Simulation summary

MgC2 (P42/mnm), -0.75% biaxial strain in the (110) plane | rSCAN | calculated direct gap Eg,dir 3.184 eV
Na3TaF8 (C2/c), at 2 GPa | HSE06 | calculated direct gap Eg,dir 6.744 eV
In2GaB2N5 (No. 8) | r2SCAN-L | calculated direct gap Eg,dir 1.162 eV
SrGaTaO5 (No. 15), +1.5% uniaxial strain along [010] | BEEF-vdW | calculated direct gap Eg,dir 3.720 eV
MgSc2O4 (No. 64) | HSE06 | calculated direct gap Eg,dir 5.221 eV
Ba3SrPd4Te4 (No. 5), +1.5% biaxial strain in the (010) plane | optB88-vdW (remark: doubtful: the gap is so narrow that the bands may be crossed or inverted) | calculated direct gap Eg,dir 0.083 eV
Ba3SrGe2O8 (No. 38) | HSE06 | calculated direct gap Eg,dir 4.429 eV
Cs2LiNF6 (Fm-3m), at 3 GPa | r2SCAN | calculated direct gap Eg,dir 3.294 eV
RbBaRhF6 (No. 216) | HSE06 | calculated direct gap Eg,dir 4.708 eV
TiSn2SSe5 (No. 156), on the lattice of HfSn2SSe5 | evGW0@r2SCAN | calculated direct gap Eg,dir 1.612 eV
CH6BF4N3 (No. 160), at 1 GPa | rVV10 | calculated direct gap Eg,dir 5.541 eV; vs experimental value: CH6BF4N3 (R3m) at ambient pressure: optical gap = 6.42 eV (UV transmission cut-off edge)
C31H19N3 (No. 9), at 1.5 GPa | SCC-DFTB+LJ (tight binding) | calculated direct gap Eg,dir 2.739 eV
RbLaS2 (No. 194) | HSE06 | calculated direct gap Eg,dir 3.813 eV
Hf4TiSSe9 (P3m1) | LDA (remark: doubtful: the gap is so narrow that the bands may be crossed or inverted) | calculated direct gap Eg,dir 0.123 eV
C2HgN2Te2 (No. 12) | HSE06+D3 | calculated direct gap Eg,dir 2.412 eV | hole effective mass (harmonic mean over directions) 0.839 m₀
In2Al4As5Sb (No. 156) | B3PW91 | calculated direct gap Eg,dir 1.446 eV
antifluorite Mg2Ge (No. 225) | HSE06@PBE | calculated direct gap Eg,dir 1.710 eV; vs experimental value: smallest direct gap = 1.64 eV (antifluorite, E0 transition at k = 0, tentative assignment, electroreflectance)
Al2NP (Pmma) | HSEsol (remark: doubtful: the cells may differ in a second way, such as a distortion that only some of them made, so their differences needn't come from the stated change) | calculated direct gap Eg,dir 1.083 eV
Sb2Se2Te (No. 166), at 0.5 GPa | r2SCAN+D3(BJ) | calculated direct gap Eg,dir 0.521 eV
Ga3AlN3P (No. 160), -1% biaxial strain in the (0001) plane | GW (G0W0@HSE06) | calculated direct gap Eg,dir 1.251 eV
chalcopyrite AgGaSe2 (I-42d), +3.38% shear strain between [001] and [110] | rSCAN | calculated direct gap Eg,dir 0.768 eV; vs experimental value: unstrained AgGaSe2 (I-42d): band gap = 1.83 eV (direct)
C12O12Ru4S4 (I-43m), at 4.5 GPa | DD-r2SCANH | calculated direct gap Eg,dir 4.555 eV
VNbTaO6 (No. 102), spins alternating (001) planes | HSE06 | calculated direct gap Eg,dir 1.071 eV | largest local magnetic moment (spin contribution) 2.479 μB
1T-Sc2CCl2 (P-3m1) | HSE06+D3(BJ) | calculated direct gap Eg,dir 2.030 eV | hole effective mass (harmonic mean over directions) 0.957 m₀